First-principles data

ordered Zn0.5Cd0.5Se [P-4m2] by MN15-L => computed E_g^dir 1.477 eV [measured: Zn0.5Cd0.5Se (alloy, F-43m): band gap = 2.1 eV (experimental value quoted from Adachi's 2009 compilation)]
platinum nickel oxide (PtNi3O6) [R3] by PBEsol (remark: doubtful: the gap is so narrow that the bands may be crossed or inverted) => computed E_g^dir 0.298 eV
ordered Sn0.125Ge0.75Si0.125 [I-4] by HSE06 => computed E_g^dir 0.735 eV
CdAl4P4S [R3m] by HSE12 => computed E_g^dir 3.554 eV
Cs2Na2HgAs2 [R-3m] by GW (G0W0 from HSE06) => computed E_g^dir 1.734 eV
ordered Sn0.25Si0.75O2 [Pmmm], on the lattice of GeSi3O8 by B3LYP => computed E_g^dir 6.719 eV
ordered AlP0.5Sb0.5 [P3m1] by LDA => computed E_g^dir 0.180 eV
TiSiC2 [P6_3mc], -3% biaxial strain in the (10-10) plane by LDA => computed E_g^dir 0.930 eV
YIn4GaN6 [C2/m] by RS-DDH => computed E_g^dir 0.895 eV
HgTe [Pmmn] by HSE06 => computed E_g^dir 0.497 eV [measured: HgTe (zincblende, F-43m): band gap = 0.0 eV (298 K, zero-gap, direct)]
rock-salt GaN [Fm-3m] by DD-r2SCANH => computed E_g^dir 4.381 eV [measured: GaN (hexagonal, P63mc): band gap = 3.4 eV]
Mg2Zn3Se5 [I-4m2] by PBEsol => computed E_g^dir 1.635 eV
Al3PSb2 [P3m1], at 1.5 GPa by HLE17 => computed E_g^dir 0.931 eV
magnesium cadmium zinc telluride (MgCd2ZnTe4) [R3m] by HSE06 => computed E_g^dir 1.733 eV
cubic antiperovskite Ca3SnO, -1.5% uniaxial strain along [111] by r2SCAN0 => computed E_g^dir 1.242 eV, strain energy 2.431 meV/atom, stress along the uniaxial loading direction (positive for tension) -2.119 GPa
Zn2SiO4 [I-42m] by HSE06 => computed E_g^dir 5.180 eV [measured: Zn2SiO4 (willemite, R-3): band gap = 5.4 eV]